DFT results

Within PET-OMAD-S (machine-learned potential), AlGa$_{2}$As$_{3}$ (P3m1) (-0.8% biaxial strain parallel to (10-10)) (remark: without LO-TO splitting) is found to have a highest zone-center phonon of 362 cm-1. potassium tetrafluoroargentate(II) (Cmmm) was studied in SevenNet-0 (machine-learned potential) (remark: without LO-TO splitting), where its highest zone-center phonon equals 356 cm-1. Al3PAs2 (Imm2) was studied in GFN1-xTB (tight binding) (remark: without LO-TO splitting), where its highest zone-center phonon equals 404 cm-1. Al$_{2}$PAs (R3m) (+2.25% biaxial strain parallel to (11-20)) was studied in DFT (PBEsol) (remark: without LO-TO splitting), where its highest zone-center phonon equals 400 cm-1. A free-standing 2D crystal of chromium trichloride (at the lattice parameters of CrBr$_{3}$) was studied in DFT (r2SCAN) (remark: without LO-TO splitting), where its highest zone-center phonon equals 357 cm-1. SMoO$_{6}$ (P42$_{1}$2) was studied in CHGNet 0.3.0 (machine-learned potential) (remark: without LO-TO splitting), where its highest zone-center phonon equals 1157 cm-1. Within PBE+D3(BJ), tetradymite-type Sb$_{2}$SeTe$_{2}$ (R-3m) (under +2.25% shear between [11-20] and [0001]) (remark: without LO-TO splitting) is found to have a highest zone-center phonon of 180 cm-1. In experiments on unstrained Sb2SeTe2 (rhombohedral tetradymite-type, R-3m), the highest zone-centre phonon is 168 cm⁻¹ (300 K, polarised micro-Raman). Within PBE+D3(BJ), GaInSeTe (R3m) (+1.5% (0001) biaxial strain, out-of-plane dimension fixed) (remark: without LO-TO splitting) is found to have a highest zone-center phonon of 239 cm-1.